Measurements on CoPt (P4/mmm) find an ordered moment of 1.7 μB (for Co, on a powder).
Q: What does PBEsol+SOC give for CoPt [P-3m1, No. 164]?
A: The D(E) averaged from about 0.2 eV below to about 0.2 eV above E_F is 0.777 states/eV per atom, the largest local spin magnetic moment μ_spin is 1.851 μB and the magnitude of the largest atomic orbital magnetic moment is 0.086 μB.

Task: estimate the HSE06 hybrid DFT result for AcFeH6Na [P3m1, No. 156].
Answer: computed direct band gap 3.049 eV

Q: What does PET-OMat-S+D3(BJ) (machine-learned potential) give for carbon diselenide [Pnma, No. 62]?
A: The volume is 28.6 A^3/atom.

Q: What does DFT-LDA give for indium metal [R-3m, No. 166]?
A: The D(E) averaged from about 0.4 eV below to about 0.4 eV above E_F is 0.461 states/eV per atom.

Task: estimate the GGA-PBEsol result for Bi2NiV6 [P-62m, No. 189].
Answer: lowest zone-centre optic mode frequency (negative when imaginary) -27.58 cm^-1

Q: What does PET-OMAD-S+D3(BJ) (machine-learned potential) give for GeI3 [R-3, No. 148] ((10-10) in-plane biaxial strain of +1.5%)?
A: The E(ε) − E(0) is 1.330 meV atom⁻¹ and the average of the two in-plane principal stresses (tension taken as positive) is 0.359 GPa.

Q: What does r2SCAN meta-GGA give for Zr4HfSiN2 [P-6m2]?
A: The volume is 16.7 A^3/atom.

Q: What does HSE06 hybrid DFT give for germanium carbide [R3m, No. 160]?
A: The computed direct band gap is 4.333 eV.

Task: estimate the r2SCAN+D3(BJ) result for VS2 [P-6m2].
Answer: magnetic moment 0.32 μB/atom

Q: What does MACE-MPA-0 (machine-learned potential) give for C2SiV [P3m1, No. 156] (+1% uniaxial strain parallel to [11-20])?
A: The E(ε) − E(0) is 0.795 meV atom⁻¹ and the σ (uniaxial, tension positive) is 2.314 GPa.

Q: What does PET-OMat-S (machine-learned potential) give for GeO8Ti2Zr [Cm, No. 8] (P = 5 GPa)?
A: The volume is 11.9 A^3/atom.

Q: What does GGA-PBEsol give for tungsten diarsenide [C2/m, No. 12]?
A: The volume is 16.7 A^3/atom.

Q: What does DFT-LDA give for monoclinic Nb12O33W ((100) in-plane biaxial strain of +1%, no out-of-plane cell relaxation)?
A: The computed direct band gap is 2.041 eV.

Q: What does BLYP give for Al3Pt2 [P-3m1, No. 164] (-1% uniaxial strain parallel to [11-20])?
A: The D(E) averaged from about 0.2 eV below to about 0.2 eV above E_F is 0.173 states/eV per atom.

Task: estimate the MACE-MPA-0 (machine-learned potential) result for AgCNSe [Pnnm, No. 58].
Answer: lowest zone-centre optic mode frequency (negative when imaginary) 24.96 cm^-1

Q: What does r2SCAN meta-GGA give for Al4ZrGeS10 [Amm2] (-1% biaxial strain in the (100) plane)?
A: The conduction-band effective mass is 0.93 m_e.

Q: What does PET-OMat-S (machine-learned potential) give for AlRhRu2 [P4/mmm, No. 123]?
A: The formation energy is -0.11 eV/atom.

Task: estimate the DD-RSH-CAM result for C4H3As3 [Pc] (remark: doubtful: the step to a band edge, which was taken from another method's bands, may not hold here).
Answer: computed band gap 3.58 eV

Q: What does HSEsol give for AlGa4InSb6 [Pmm2, No. 25]?
A: The onset energy of strong light absorption (abs. coeff. 10/μm) is 1.775 eV, the 589 nm reflectivity is 41.04 %, the optical constant n at 589 nm is 4.383, the optical extinction coefficient at a wavelength of 589 nm is 0.873, the optical constant n at 193 nm is 0.943 and the optical extinction coefficient at a wavelength of 193 nm is 2.468.

Q: What does r2SCAN meta-GGA give for LaNiRuSi2 [P4/nmm, No. 129]?
A: The D(E) averaged from about 0.2 eV below to about 0.2 eV above E_F is 0.493 states/eV per atom.

Q: What does GGA-PBEsol give for Ca3TiN3 [Cmcm]?
A: The volume is 16.1 A^3/atom.

Q: What does AM05 give for CoFeGe2Y [I-4m2, No. 119]?
A: The volume is 15.4 A^3/atom.

Q: What does r2SCAN meta-GGA give for Cu7Ag2 [P-31m]?
A: The volume is 12.8 A^3/atom.

Q: What does vdW-DF-cx give for MoSe4Te2V2 [P-6m2, No. 187]?
A: The magnetic moment is 0.20 μB/atom.

Task: estimate the GGA-PBEsol result for Cd2PbSnTe4 [Pmmm, No. 47].
Answer: D(E) averaged from about 0.2 eV below to about 0.2 eV above E_F 0.200 states/eV per atom

As measured, C18H10F3NO6S4 (P-1) has a = 7.893, b = 8.096, c = 16.569 Å (single crystal, 300 K, single-crystal X-ray diffraction, on the paper's own axes).
Q: What does rVV10 give for C18H10F3NO6S4 [P-1, No. 2] (P = 2 GPa)?
A: The lattice parameter a is 7.715 Å, the cell parameter along the b axis is 7.671 Å, the c lattice constant is 16.14 Å, the density ρ is 1.990 g/cm3, the average distance from each atom to its closest neighbor is 1.279 Å and the smallest first-neighbour distance of fluorine is 1.362 Å.

As measured, C16H6F4N2O2 (P21/c) has a = 12.708, b = 4.634, c = 11.596 Å (single crystal, 100 K, synchrotron single-crystal X-ray diffraction, on the paper's own axes).
Q: What does r2SCAN+D3(BJ) give for C16H6F4N2O2 [P21/c, No. 14] (P = 2 GPa)?
A: The lattice parameter a is 12.65 Å, the c lattice constant is 10.86 Å, the density ρ is 2.026 g/cm3, the average distance from each atom to its closest neighbor is 1.219 Å, the smallest first-neighbour distance of carbon is 1.079 Å and the d_max from C to its first coordination shell is 1.481 Å.

Q: What does GGA-PBEsol give for LuScSi [I4/mmm]?
A: The volume is 21.0 A^3/atom.

Task: estimate the GGA-PBEsol result for ordered Y2Si2.5Ge0.5 [C2/m, No. 12] (+1% uniaxial strain parallel to [001]).
Answer: D(E) averaged from about 0.2 eV below to about 0.2 eV above E_F 0.274 states/eV per atom, E(ε) − E(0) 0.819 meV atom⁻¹ and σ (uniaxial, tension positive) 1.281 GPa

Task: estimate the PET-MAD-S 1.6 (machine-learned potential) result for F6Fr2Ni [Fm-3m, No. 225].
Answer: arithmetic mean of the Voigt and Reuss shear moduli 10.06 GPa, Hill Young's modulus E_H 27.10 GPa, elastic stiffness c11 44.26 GPa, elastic stiffness c12 22.27 GPa, elastic stiffness c44 9.48 GPa and ν_H 0.347

Task: estimate the WC result for UCr2 [Fd-3m].
Answer: D(E) averaged from about 0.2 eV below to about 0.2 eV above E_F 1.618 states/eV per atom

Q: What does PET-MAD-S 1.6 (machine-learned potential) give for AgAl3 [P63/mmc, No. 194]?
A: The formation energy is 0.20 eV/atom.